First-principles data

Calculations on GeSi7C7Sn (space group R3m) with r2SCAN meta-GGA yield a cell length a of 3.195 Å and a lattice constant c of 65.12 Å.

Calculations on Ag12GaSn3 (space group P4/mmm) with r2SCAN meta-GGA yield a cell length a of 4.186 Å and a lattice constant c of 16.75 Å.

Calculations on W substituting for Cr in CrMnRh4Al2 (space group P4/mmm) (1 in 4) with r2SCAN meta-GGA yield a cell length a of 4.259 Å, a lattice constant c of 6.035 Å, a mean dopant–neighbour distance over the 8 closest atoms of 2.576 Å and a change in average atomic volume of 1.358 %.

With HSE06 hybrid DFT, we obtain for a S-for-Br substitution in H6AlO4Br (space group C2/c) (on 1 of 4 sublattice sites) a cell length a of 9.038 Å, a lattice parameter b of 13.37 Å, a lattice constant c of 5.185 Å, a mean dopant–neighbour distance over the 6 closest atoms of 2.390 Å and a change in average atomic volume of -1.367 %.

With r2SCAN meta-GGA, we obtain for Sn2Ca6O (space group P-3m1) a cell length a of 6.936 Å and a lattice constant c of 5.694 Å.

Calculations on AlGa3P2Sb2 (space group Cm) with r2SCAN meta-GGA yield a cell length a of 7.113 Å, a lattice parameter b of 4.108 Å, a lattice constant c of 13.68 Å, a mass density of 4.571 g/cc, an average nearest-neighbor distance ⟨dNN⟩ of 2.443 Å and an average distance between Al and its 4 nearest neighbours of 2.531 Å.

Calculations on TiCu3Zn4 (space group P4/mmm) with r2SCAN meta-GGA yield a cell length a of 3.928 Å and a lattice constant c of 6.854 Å.

Calculations on Sn4Pt3 (space group C2/m) with r2SCAN meta-GGA yield a cell length a of 12.71 Å, a lattice parameter b of 4.217 Å, a lattice constant c of 5.653 Å, a mass density of 12.04 g/cc, an average nearest-neighbor distance ⟨dNN⟩ of 2.692 Å and a conventional unit-cell parameter β of 105.0 deg.

With r2SCAN meta-GGA, we obtain for L10 IrNb a cell length a of 2.863 Å, a lattice constant c of 3.871 Å, a mass density of 14.92 g/cc, an average nearest-neighbor distance ⟨dNN⟩ of 2.801 Å and an average distance between Nb and its 12 nearest neighbours of 2.821 Å. Measurements on it find a = 2.85, c = 3.861 Å (diffraction) and a density of 15.2 g/cm³ (L1_0).

Calculations on stibnite Sb2S3 with r2SCAN+rVV10 yield a cell length a of 11.47 Å, a lattice parameter b of 3.840 Å and a lattice constant c of 11.21 Å. Experimentally, it has a = 11.311, b = 3.836, c = 11.229 Å (diffraction, on the paper's own axes).

Calculations on a Li-for-Si substitution in C40 CrSi2 (space group P6222) (on 1 of 18 sublattice sites) with r2SCAN meta-GGA yield a cell length a of 4.397 Å, a lattice constant c of 6.260 Å, a mean dopant–neighbour distance over the 10 closest atoms of 2.500 Å and a change in average atomic volume of 0.511 %.

Calculations on L12 Pt3Cr (space group Pm-3m) with DFT (PBEsol) yield a cell length a of 3.862 Å. Experiment gives it a = 3.873 Å (diffraction).

Calculations on V5Al3 (space group I4/mmm) with r2SCAN meta-GGA yield a cell length a of 3.677 Å, a lattice constant c of 16.46 Å, a mass density of 5.010 g/cc, an average nearest-neighbor distance ⟨dNN⟩ of 2.600 Å and a shortest interatomic distance of 2.600 Å.

With r2SCAN meta-GGA, we obtain for a Br-for-S substitution in NiAs-type TiS (on 1 of 18 sublattice sites) a cell length a of 3.280 Å, a lattice constant c of 6.447 Å, a mean dopant–neighbour distance over the 6 closest atoms of 2.650 Å and a change in average atomic volume of 1.293 %.

Calculations on a (010) film of Sr3PdCu (about 8 Å thick (on the ordered crystal's own axes)) with DFT (PBEsol) yield a cell length a of 7.233 Å, a lattice parameter b of 10.85 Å, an average nearest-neighbor distance ⟨dNN⟩ of 2.806 Å and a thickness d from the bottommost to the topmost atom of 6.466 Å.

With r2SCAN meta-GGA, we obtain for Ta3HfC4 (space group Cmmm) a cell length a of 6.365 Å, a lattice parameter b of 9.007 Å and a lattice constant c of 3.180 Å.